First-principles data

compound	symmetry	case	theory	result	lab value
CaMnRhP2	I-4m2	+0.5% uniaxial strain along [100]	PBEsol+DMFT	largest local d moment surviving at long times in the paramagnet 0.431 Bohr magnetons; largest instantaneous d-electron local moment 1.972 Bohr magnetons; quasiparticle mass enhancement 1/Z 1.357	-
pyrochlore Lu2V2O7	Fd-3m	-	DFT (PBEsol)	net spin moment 0.18 Bohr magnetons per atom	net moment = 0.176 μB/atom (at 5 K, by magnetisation measurements, on a polycrystal)